DFT-PBE gives Pr2Ni17B3 (space group R-3m) a V/N of 12 Å^3/atom. DFT-PBE predicts that W2Ag (space group Fmmm) (-0.75% uniaxial strain along [100]) has a V/N of 17 Å^3/atom. DFT (LDA) predicts that CdS (space group P63mc) (+1.5% biaxial strain in the (10-10) plane, other dimensions held) has a calculated bandgap energy of 0.7 eV. When unstrained CdS (phase not stated) is measured, the band gap is 2.42 eV (direct, bulk). DFT (LDA) gives ordered Sn0.125Si0.875 (space group P-43m) a V/N of 21 Å^3/atom. HSE06@PBE gives a sheet of Zr3Cl4F2 (+1.5% uniaxial strain in its plane, at right angles to a shortest lattice vector, other dimensions held) an electron affinity of 2.4 eV. DFT-PBE predicts that hexagonal InN (+3% uniaxial strain along [0001]) has a lowest optical phonon frequency at Γ (imaginary shown as negative) of 83.17 cm^-1. DFT (r2SCAN) gives In2GaAl3P3As3 (space group Cm) a V/N of 23 Å^3/atom. DFT-PBEsol predicts that ordered GaP0.5Sb0.5 (space group P3m1) has a heat of formation of -0.2 eV atom⁻¹. DFT-PBE predicts that rock-salt ErSb (+1% biaxial strain in the (111) plane) has an a-axis lattice constant of 6.257 Å, a density of 7.840 g/cm³, a ⟨dNN⟩ of 3.128 Å, a smallest first-neighbour distance of antimony of 3.128 Å, a maximum first-shell Sb–neighbour separation r_max of 3.128 Å and a lattice strain Δd/d0 of the (111) planes of -1.421 %. Experiment gives unstrained ErSb (Fm-3m) a = 6.117 Å (polycrystal, powder X-ray diffraction). DFT (LDA) gives ordered W0.5Mo0.5Se2 (space group P-6m2) (+1.5% biaxial strain in the (0001) plane) a harmonic average of the effective mass of holes over crystal directions of 0.797 m_0, an energy difference ΔE with respect to the unstrained lattice of 6.011 meV atom⁻¹ and a mean biaxial stress (tension positive) of 3.380 GPa. MACE-MPA-0 (machine-learned potential) gives Pb2TiSnO6 (space group Pmm2) (+2% biaxial strain in the (100) plane) a V/N of 14 Å^3/atom. MACE-MPA-0 (machine-learned potential) predicts that ordered Hf0.75Zr0.25O2 (space group Amm2) (+2% uniaxial strain along [001]) has an energy difference ΔE with respect to the unstrained lattice of 3.397 meV atom⁻¹ and a uniaxial stress (+ tensile, − compressive) of 4.596 GPa.